DFT results

| Crystal | Space group | Case | Functional | Volume [Å³/atom] | measured |
|---|---|---|---|---|---|
| Zr3S4Se2 | P3m1 | - | rVV10 | 24.1 | - |
| CuAl2PS2 | I-4m2 | - | PET-OMat-S (machine-learned potential) | 19.4 | - |
| Hf2Si | I4/mcm | - | PBEsol | 18.2 | - |
| Sr2AuIn3 | Cm | - | PBEsol | 27.2 | - |
| Ga3AlSbAs3 | Pmm2 | - | r2SCAN | 24.3 | - |
| SrPbBr2Cl2 | P-4m2 | - | r2SCAN | 31.3 | - |
| NaAuO2 | Cmcm | - | PBEsol+D3(BJ) | 14.1 | - |
| VPt | Pm-3m | - | r2SCAN | 15.1 | VPt (P4/mmm): volume 14.08 Å³/atom (diffraction) |
| ordered Na0.5Li0.5HS | C2 | - | LDA | 16.5 | - |
| MgZnCd5Te7 | Cm | pressurized to 2 GPa | HSE06 | 32.6 | - |
| ω-Nb | - | uniaxial strain ε = +1.5% along [1-100] | HSE06 | 18.4 | unstrained Nb (Im-3m): volume 18.07 Å³/atom (diffraction) |
| ordered In0.75Al0.25As0.75Sb0.25 | R3m | - | r2SCAN | 28.7 | - |
| ScAlRu2 | Fm-3m | - | PBEsol | 14.5 | - |
| GaB3Sb2As2 | Cm | +2% uniaxial strain along [010] | PET-OMAD-S (machine-learned potential) | 17.9 | - |
| RhAl | Cmme | - | PET-OMAD-S (machine-learned potential) | 13.6 | - |
| LiZr3 | P6_3/mmc | - | SG4 | 20.6 | - |